Rb-K-Zn-Bi compound Rb₂K₂ZnBi₂ [R3̄m]
functional: HSE06 hybrid DFT
electron effective mass m*: 0.19 m_0

Sc2TiO [P63/mmc], on the lattice of Sc2ZrO
functional: OFR2
DOS within ~0.2 eV of E_F: 0.952 states/eV per atom

thulium gold germanide TmAuGe [P6₃mc]
functional: DFT (PBEsol)
ΔE_f: -0.80 eV per atom

La-Y-Zn-Ga compound LaYZn₂Ga₂ [P3̄m1]
functional: DFT (PBEsol)
ΔE_f: -0.59 eV per atom

indium aluminum tungsten oxide InAlW₂O₈ [P3̄m1]
functional: rSCAN
remark: doubtful: it includes the strain energy of another functional's geometry
ΔE_f: -2.33 eV per atom

Ga₇AlTe₂Se₆ [P3m1], uniaxial [11̄00] strain of +2%
functional: MN12-SX
theoretical smallest valence-to-conduction band gap at the same k-point: 1.482 eV

AgAlSe2 [P3m1]
functional: PET-MAD-S 1.6 (machine-learned potential)
ΔE_f: -0.65 eV per atom

Sc-Ru-Ga compound Sc₃Ru₂Ga [P4/mmm], biaxial ε_∥ = -1%, (001) plane
functional: PBEsol+DMFT
maximum dynamically screened moment of a d shell in the paramagnetic state: 0.019 μ_B
max. instantaneous d moment: 1.437 μ_B
quasiparticle mass enhancement: 1.050

CdZn₃Se₃Te [Imm2]
functional: HSE06 hybrid DFT
theoretical smallest valence-to-conduction band gap at the same k-point: 1.467 eV

AgCu [P4/mmm], -0.75% uniaxial strain along [110]
functional: WC
DOS within ~0.2 eV of E_F: 0.292 states/eV per atom
mean Fermi velocity ⟨v_F⟩: 9.905 10⁵ m/s

Pd-Co compound Pd₃Co₇ [C2/m]
functional: EAM (force field)
bulk modulus K: 178 GPa

hafnium vanadium carbide HfV₂C₂ [C2/m], ordered variant in C2/m
functional: r2SCAN meta-GGA
average volume per atom: 11.8 A^3/atom

hafnium zirconium molybdenum selenide HfZrMoSe₆ [P312]
functional: PET-OMat-S (machine-learned potential)
remark: doubtful: it includes the strain energy of another functional's geometry
ΔE_f: -0.98 eV per atom

BaZnPbGa2 [Imm2]
functional: WC
DOS within ~0.2 eV of E_F: 0.323 states/eV per atom

Hg₃STe₂ [P1]
functional: HSE06 hybrid DFT
theoretical smallest valence-to-conduction band gap at the same k-point: 1.149 eV

beryllia (BeO) [P4₂/mnm]
functional: DD-RSH-CAM
theoretical smallest valence-to-conduction band gap at the same k-point: 11.45 eV
median optical excitation energy: 18.76 eV
measured: BeO (P63mc): band gap 10.6 eV

CuAuLi8 [I41/a], +1% biaxial strain in the (001) plane
functional: r2SCAN meta-GGA
cell parameter a: 8.889 angstrom
lattice parameter c: 8.151 angstrom
calculated density: 3.259 g/cm3
mean NN distance: 2.740 angstrom
shortest Au–neighbor distance in the first coordination shell: 2.795 angstrom
distance from gold to the furthest atom in its first coordination sphere: 2.807 angstrom

Mn-Pt-Sn compound MnPt₂Sn [Fm3̄m]
functional: PBEsol+DMFT
maximum dynamically screened moment of a d shell in the paramagnetic state: 3.922 μ_B
max. instantaneous d moment: 4.017 μ_B

Nd2CuO4 [I4/mmm]
functional: r2SCAN meta-GGA
average volume per atom: 13.2 A^3/atom
measured: volume 13.57 Å³/atom (293 K, diffraction)

MoIr7 [P-6m2]
functional: HSE12s
DOS within ~0.2 eV of E_F: 0.690 states/eV per atom

titanium cobalt palladium germanide Ti₃CoPd₂Ge₃ [Amm2]
functional: PET-OMat-S (machine-learned potential)
lowest zone-center optical phonon frequency (negative if imaginary): 61.57 cm-1

zirconium tungsten titanium carbide ZrW₂TiC₄ [C2/m], under biaxial strain of +2.4% in the (001) plane, other dimensions fixed
functional: PET-OMAD-S (machine-learned potential)
total energy per atom referenced to zero strain: 25.53 meV/atom
average in-plane stress (σ_xx + σ_yy)/2 (tensile > 0): 15.08 GPa

In₂Ga₂STe₅ [Cm]
functional: r2SCAN meta-GGA
average volume per atom: 33.0 A^3/atom

SnGe₇C₂ [I4̄m2]
functional: r2SCAN meta-GGA
DOS within ~0.2 eV of E_F: 0.167 states/eV per atom